Compound & Space group & Case & lab value & Theory & Remark & Result \\
\hline
Zr$_{3}$O & P6$_{3}$22, No. 182 & Bi replacing Zr, sublattice concentration 1/18 & - & HSE06 & - & density of states within about 0.4 eV of the Fermi level 0.504 states/eV per atom \\
Rh$_{3}$Pt$_{7}$ & C2/m, No. 12 & - & - & PBEsol & - & elastic Debye temperature 318.1 K \\
HfNiSi$_{2}$ & P2$_{1}$/m, No. 11 & - & - & LDA & - & density of states within about 0.4 eV of the Fermi level 0.243 states/eV per atom \\
La$_{3}$Al$_{2}$Sn$_{2}$ & Immm, No. 71 & (010) facet, film 11.4 angstroms in thickness & - & r2SCAN & - & mean distance to the nearest neighbour 2.925 Å; distance between the film's outermost nuclei 9.318 Å; shortest distance between two atoms 2.522 Å \\
Zr3PdAl3Ge2 & P31m & - & - & sX-LDA & - & density of states within about 0.4 eV of the Fermi level 0.545 states/eV per atom \\
Sr$_{2}$Sb$_{2}$Te & I4/mmm, No. 139 & (101) facet, film 16.6 angstroms in thickness & - & PBEsol & - & work function 2.65 eV \\
PdNiP & - & (100) film, approximately 14 Å thick, indexed in the ordered unit cell, with Co on the outermost Ni sites & - & PBEsol & - & density of states within about 0.2 eV of the Fermi level 0.552 states/eV per atom \\
Y2RuAgC & P4/mmm & - & - & r²SCAN+SOC & - & density of states within about 0.4 eV of the Fermi level 0.437 states/eV per atom \\
Mg7Sb & Fm-3m & - & - & HSE06 & - & density of states within about 0.4 eV of the Fermi level 0.317 states/eV per atom \\
Hf$_{5}$RhSb$_{2}$ & I4/mcm, No. 140 & (101) facet, film 12.2 angstroms in thickness & - & PBEsol & - & surface energy 1.69 J/m2 \\
ScHfPt & Pnma & neutral Pt vacancy, 24-atom cell & - & PBEsol & - & density of states within about 0.4 eV of the Fermi level 0.789 states/eV per atom \\
cubic double perovskite strontium nickel molybdate & - & - & Sr2NiMoO6 (I4/m): band gap 2.1 eV (nanostructure, optical absorption) & HSE06 & - & calculated band gap 2.87 eV \\
Zr$_{2}$Sn & I4/mmm, No. 139 & (101) facet, film 13.8 angstroms in thickness & - & PBEsol & - & surface energy 1.90 J/m2 \\
Sc2Se3 & P-3m1 & sheet, 1 layer & - & SCAN+rVV10 & - & electron affinity 4.85 eV \\
zinc metatitanate & P$\bar{1}$, No. 2 & - & ZnTiO3 (R-3): formation enthalpy -309.1 kcal/mol (298 K) & PBEsol & - & energy of formation -2.35 eV/atom \\
Ta$_{2}$MoPd & P4/mmm, No. 123 & W replacing Mo, sublattice concentration 1/8 & - & PBEsol & - & density of states within about 0.4 eV of the Fermi level 0.803 states/eV per atom \\
Pt$_{7}$Ag$_{6}$ & R$\bar{3}$m, No. 166 & (10$\bar{1}$1) facet, film 9.0 angstroms in thickness & - & r²SCAN+SOC & doubtful: it includes the strain energy of another functional's geometry & surface energy 1.38 J/m2 \\
ordered Sn$_{0.4}$Ge$_{0.6}$ & Cm, No. 8 & As replacing Sn (site 1 of 4), sublattice concentration 1/12 & - & r2SCAN & - & lattice constant a 7.391 Å; lattice constant b 4.260 Å; lattice constant c 17.63 Å; mean distance from the doped site to its 4 nearest neighbours 2.600 Å; change in volume per atom -0.473 % \\
K2CdGeSeS3 & Cm & - & - & HSE06 & - & energy of formation -0.92 eV/atom \\
Mn$_{3}$CrGa$_{2}$ & Amm2, No. 38 & - & - & RPA@r²SCAN & - & energy of mixing from Mn2Ga and Cr2Ga in the I4/mmm structure -8.221 meV/atom \\
NbVMo$_{2}$B$_{4}$ & Amm2, No. 38 & (010) facet, film 4.7 angstroms in thickness & - & HSE06 & - & density of states within about 0.2 eV of the Fermi level 0.499 states/eV per atom \\
Sc2Ni6B & Fm-3m & (111) surface, 17.3 Å film & - & PBEsol & - & surface energy 1.82 J/m2 \\
TlGeSbBr$_{6}$ & P312, No. 149 & neutral Br self-interstitial, 27-atom cell, chemical potentials of the pure elements & - & PBEsol+D3 & doubtful: it includes the strain energy of another functional's geometry & defect formation energy 0.16 eV \\
SrNiO3 & Pnma & (001) surface, 5.3 Å film & - & r2SCAN & - & surface energy 0.92 J/m2 \\